Simulation summary

Calculations on tetragonal TaRuNiAl in P4mm with PBEsol (remark: without LO-TO splitting) yield a highest-frequency Γ mode without LO–TO splitting of 325 1/cm.
With PBEsol, we obtain for monoclinic Lu2ScCo3C6 in C2 a formation enthalpy of -0.41 eV/atom.
With r2SCAN, we obtain for tetragonal BeZnSe2 in P-4m2 a calculated energy gap of 3.02 eV.
Calculations on V3MoCu4Al4 in I4mm with PBEsol yield an atomic volume of 13.3 Å³ per atom.
Calculations on Cs2KZrOH5 in I4mm (+1% uniaxial strain along [100], other dimensions held) with r2SCAN yield a mean distance to the closest neighbouring atom of 2.321 Å, a shortest Cs–X distance (X in the first shell) of 3.243 Å and a maximum first-shell Cs–neighbour separation r_max of 3.481 Å.
With r²SCAN+D4, we obtain for monoclinic Mg2C3 in C2/m (under uniaxial strain of +3.6% in the [001] direction, other dimensions fixed) a calculated Eg^dir of 2.278 eV.
Calculations on tetragonal Y2Al in I4/mcm with r2SCAN yield an atomic volume of 28.3 Å³ per atom.
Calculations on rhombohedral Mn3ZnS2Te2 in R3m (at the lattice parameters of Cd3ZnS2Te2) with PBEsol yield a net magnetic moment μ of 1.86 μ_B/atom.
With HSE06, we obtain for cubic Na3PSe4 a cell parameter a of 7.325 Å, a volumetric mass density of 3.513 g/cc and a mean distance to the closest neighbouring atom of 2.505 Å. Measurements on it find a = 7.309 Å (powder).
Calculations on tetragonal ordered ZnSe0.2Te0.8 in I-4 with LDA yield a formation enthalpy of -0.44 eV/atom.
With SG4, we obtain for SrIrZn2 in R3m (-1.5% biaxial strain in the (0001) plane) (remark: without LO-TO splitting) a highest-frequency Γ mode without LO–TO splitting of 253 1/cm.
Calculations on orthorhombic CuIrSnS4 in Imma with r²SCAN+D3(BJ) yield an atomic volume of 18.5 Å³ per atom.
With r2SCAN, we obtain for AgSbF6 in R-3 (remark: doubtful: it relaxed to a cell whose proportions differ from the given one's by over 8%) an electron band mass of 0.63 mₑ.
With rVV10, we obtain for Mg2PbSiP4 in I-4 a K0 of 58 GPa.
Calculations on rhombohedral TlCu2InCl6 in R-3 with SCAN (remark: doubtful: it includes the strain energy of another functional's geometry) yield a formation enthalpy of -0.97 eV/atom.
Calculations on Ti6Ga2C in Fm-3m with MACE-MPA-0 (machine-learned potential) yield a K0 of 140 GPa.